Computed values

As measured, MgO6Ta2 (P42/mnm) has a refractive index of 2.18 (along c, direct focusing in a polarizing microscope).
Task: estimate the HSE06 result for trirutile-type MgO<sub>6</sub>Ta<sub>2</sub> (remark: of the electrons alone, at long wavelengths).
Answer: optical refractive index 2.09 and optical birefringence 0.0903

Q: What does B3LYP give for Ba(N3)2 in P21/m (remark: of the electrons alone, at long wavelengths)?
A: The optical refractive index is 1.66 and the optical birefringence is 0.294.

In experiments on BaF3Li (Pm-3m), the refractive index is 1.5 (at 589 nm).
Task: estimate the HSE06 result for inverse perovskite BaF<sub>3</sub>Li (on the r2SCAN structure) (remark: on the structure from r²SCAN, of the electrons alone, at long wavelengths).
Answer: optical refractive index 1.56 and optical birefringence 0.000

In experiments on CaO (Fm-3m), the refractive index is 1.837 (at 600 nm).
Q: What does r²SCAN with independent particles and HSE06's gap, at 589 nm give for rock-salt CaO in Fm-3m (on the r2SCAN structure)?
A: The optical refractive index is 1.84 and the optical birefringence is 0.000.